Calculated properties

PET-OMat-S (machine-learned potential) predicts that In2AlN3 [I-4m2] (+3.6% strain applied along the [001] axis) has a mean atomic volume of 14.2 Å3/atom. AM05 predicts that face-centered cubic Pd has a mean atomic volume of 14.6 Å3/atom. Measurements on it find a volume of 14.75 Å³/atom (diffraction). PET-OMat-S (machine-learned potential) gives GaAl3Sb4 [I-42m] a mean atomic volume of 30.2 Å3/atom. WC gives LiBaF3 [Pm-3m] (+2% uniaxial strain along [001]) a mean atomic volume of 12.7 Å3/atom. optB88-vdW predicts that CsCl-type RuAl ((001) plane strained biaxially by +1.6%) has a mean atomic volume of 13.8 Å3/atom. When unstrained RuAl (Pm-3m) is measured, the volume is 13.39 Å³/atom (diffraction). PBEsol predicts that YNiC2 [Amm2] has a mean atomic volume of 11.8 Å3/atom. PET-OMAD-S (machine-learned potential) gives wurtzite AlN [P63mc] (at 6 GPa) a mean atomic volume of 10.2 Å3/atom. Measurements on AlN (P63mc) at ambient pressure find a volume of 10.43 Å³/atom (diffraction). r2SCAN gives rhombohedral GeTe a mean atomic volume of 27.9 Å3/atom. Experiment gives GeTe (Fm-3m) a volume of 27.27 Å³/atom (diffraction).